First-principles data

r²SCAN+rVV10 gives orthorhombic scandium(III) selenide [Fddd] a ρ of 4.55 g cm⁻³, a formation energy with respect to competing phases of -99 meV atom⁻¹ and an atomization energy per atom of 5.28 eV per atom. As measured, it has a density of 4.55 g/cm³ (Sc2S3 type, orthorhombic, 298 K) and a cohesive energy of 4.91 eV per atom (heats of formation).
DD-r²SCANH with spin-orbit coupling predicts that monoclinic strontium orthosilicate has a bandgap difference (lowest direct − fundamental, DD-r2SCANH) of 0.04 eV.
Boltzmann equation in r²SCAN gives rhombohedral Sr₄RuO₆ [R3̄c] a r2SCAN BTE coherent share of κ_lat at 300 K of 11.00 % and a mean phonon Γ/ω at 300 K (r2SCAN BTE) of 2.10 %.
r2SCAN predicts that orthorhombic MnFeP [Pnma] has a smallest unscreened plasma frequency for any polarisation direction of 1.33 eV, a largest principal plasma frequency of 1.76 eV, a plasma frequency for light polarized along a of 1.33 eV, an unscreened plasma frequency along b of 1.33 eV, a c-axis plasma energy ħω_p of 1.76 eV and an rms Fermi velocity of 2.42 10⁵ m/s.
r2SCAN predicts that orthorhombic Sr₃Hf₂O₇ [Ccce] has an enthalpy of formation of -3.53 eV per atom.
Boltzmann equation in r²SCAN+rVV10 predicts that orthorhombic BaIn₂Sb₄ [Pnma] has a r2SCAN BTE coherent share of κ_lat at 300 K of 11.65 %, a ratio of maximum to minimum directional lattice thermal conductivity at 300 K from the Boltzmann transport equation with the r2SCAN functional of 2.58, a lowest principal lattice thermal conductivity at 300 K from the phonon Boltzmann equation with r2SCAN force constants of 0.62 W/(m·K), a mean phonon Γ/ω at 300 K (r2SCAN BTE) of 1.81 % and a r²SCAN+rVV10 κl,avg at T = 300 K of 1 W/(m·K). Experiment gives BaIn2Sb4 (Pnma) a thermal conductivity of 1.7 W/(m K) (polycrystal, 298 K, ingot sample, total, approximate).
r2SCAN predicts that HfZrMo4 [F-43m] has a ρ of 10.02 g cm⁻³, a formation energy with respect to competing phases of 1 meV atom⁻¹, an atomization energy per atom of 5.91 eV per atom and a DOS at the Fermi level of 0.49 per eV per atom.
r2SCAN gives cubic MgNbFe₄ [F4̄3m] a photon-energy span of the hyperbolic band of 0.00 eV, a chroma C* of 4, a color coordinate L* of 80, an a* value of 0.00, a b* value of 4 and a lowest of the three principal plasma energies of 3.04 eV.
r²SCAN+rVV10 gives the (10-1) surface of Sr2SiS4 [P21/m] a VBM depth below vacuum of 4.71 eV.
MPB, on r²SCAN with the gap of HSE06 gives CuHg2AlS4 [I-42m] a min. pitch of two adjacent waveguides operating at 1310 nm of 1204 nm.
AMSET without the carriers' screening of phonons (r²SCAN's bands fitted to HSE06's, with spin-orbit coupling) gives zinc-blende GaP [F-43m] a μp at 600 K from AMSET of 81 cm² V⁻¹ s⁻¹, an AMSET power factor S²σ at optimal hole doping at 600 K of 51.1 μW/(cm K²), a p-type Seebeck coefficient S (10¹⁹ cm⁻³, 600 K, AMSET) of 426 μV K⁻¹, a p-type zT_max at 600 K for an assumed κ_lat of 1.28, a hole mobility μh at 600 K along the second-highest-mobility axis (AMSET) of 81 cm² V⁻¹ s⁻¹ and an inverse hole lifetime due to polar phonons in the impurity-free crystal at 600 K of 38.9 per ps.
r²SCAN, from the optical spectrum predicts that orthorhombic Rb₃Ga₂As₂ [Immm] has a Drude plasma energy ħω_p of 1.57 eV.
r2SCAN predicts that orthorhombic La₂SnO₅ [Pnma] has a ρ of 6.04 g cm⁻³, a formation energy with respect to competing phases of 47 meV atom⁻¹ and an atomization energy per atom of 6.20 eV per atom.
r²SCAN+rVV10 predicts that orthorhombic YPdAg [Cmcm] has a rigidity modulus of 30 GPa and a Young modulus of 82 GPa.
r2SCAN predicts that a (112) slab of tetragonal Cu₂AlSi₂ [P4/nmm] has a specific surface energy of 0.90 J m-2.
AMSET (on r²SCAN's bands) predicts that In7Te10 [R32] has a μe in the photodiode of 15.2 cm² V⁻¹ s⁻¹ and a μh (photodiode) of 4.1 cm² V⁻¹ s⁻¹.
HSEsol gives orthorhombic tetraindium triselenide [Pnnm] a theoretical Eg (direct) of 0.66 eV, a bandgap calculated with spin–orbit coupling (SOC) of 0.63 eV, a ρ of 6.06 g cm⁻³ and a formation energy with respect to competing phases of 26 meV atom⁻¹. Measurements on it find a band gap of 0.65 eV (approximate) and a band gap of 0.65 eV.
TASK gives rhombohedral ordered Ga₀.₅Al₀.₅Sb [R3m] a theoretical TASK lowest direct band gap minus fundamental band gap of 0.00 eV.
DD-RSH-CAM with spin-orbit coupling predicts that scheelite-type lanthanum arsenate has a theoretical band gap Eg of 8.05 eV.
an independent-particle absorption spectrum (r²SCAN+rVV10, shifted to G0W0's gap) gives orthorhombic Sr₃AlSb₃ [Cmce] (remark: 0.43 eV above the gap) an absorption onset (α = 1 μm⁻¹) of 1.78 eV.
r2SCAN predicts that rhombohedral Ti₄N₃ [R3̄m] has a V/N of 10.7 Å^3/atom.
r²SCAN+rVV10 gives rhombohedral AgAs₃ [R3̄m] an enthalpy of formation of 0.18 eV per atom.
r2SCAN predicts that a (011̄) slab of triclinic RbAgPS₃ [P1̄] has a specific surface energy of 0.14 J m-2.
r2SCAN predicts that rhombohedral BaAl₂Sb₂O₇ [R32] (gap: HSE06, wavelength: 589, thickness: 500) has a theoretical Kane energy parameter of the lowest vertical band-to-band transition of 2.49 eV.
r2SCAN gives Mg3ReH7 [P63/mmc] a net spin moment of 0.00 μB per atom.
r2SCAN predicts that the (11-20) surface of Ti4TaOs [P3m1] has a specific surface energy of 2.26 J m-2.
r2SCAN gives a (010) slab of orthorhombic LiCaNi₂Ge₂ [Pmn2₁] (NM calculation) a workfunction of 4.25 eV.
r²SCAN+U predicts that double perovskite Ba2NiMoO6 [Fm-3m] has a MFP above which phonons contribute half of κL at 300 K from the Boltzmann transport equation with r²SCAN+U of 32.1 nm and a r2SCAN+U BTE 4ph share of heat-carrying phonon scattering at T = 300 K of 7.0 %.
r2SCAN gives cubic Mn₁₂Fe₁₇ [I4̄3m] a rigidity modulus of 62 GPa and a Young modulus of 157 GPa.
PBEsol predicts that tetragonal TiCd [P4/nmm] has a bulk modulus B0 of 96 GPa.
r2SCAN predicts that hexagonal CsNd₃Se₄ [P6₃/mmc] has a plasma energy ħω_p (r2SCAN) of 3.06 eV, a resistivity due to phonon scattering at 77 K, calculated with Ziman's formula of 25.31 μΩ cm, a r2SCAN Drude scattering time τ at 300 K of 4.5 fs, a temperature coefficient of resistivity (TCR) due to electron-phonon scattering at 300 K, calculated with r2SCAN of 0.342 % per K, a ratio of the largest to the smallest principal resistivity calculated with r2SCAN of 7.97 and a minimum over directions of the r2SCAN phonon-limited resistivity ρ at 300 K of 82.78 μΩ cm.
r²SCAN+rVV10 predicts that a (310) slab of tetragonal InSn₂I₅ [I4/mcm] has a specific surface energy of 0.24 J m-2.